DFT results

A-type Pr2O3 (space group #164), +1% (10-10) biaxial strain
functional: DFT-PBE
theoretical band gap: 0.00 eV
measured: unstrained Pr2O3 (P-3m1): band gap 3.5 eV (optical spectra)